DFT results

At the HSE06 hybrid DFT level, tetragonal Mn2BaSb2 (I4/mmm) (+3% uniaxial strain along [100], other dimensions held) (remark: not the ground state) shows a D(E) averaged from about 0.2 eV below to about 0.2 eV above E_F of 0.124 states/eV per atom, a spin polarisation near the Fermi level of -24.43 % and a largest local magnetic moment (spin contribution) of 4.654 μB. Measurements on Mn2BaSb2 (I4/mmm) find an ordered moment of 3.83 μB (for Mn, at 6 K, by neutron diffraction, on a single crystal).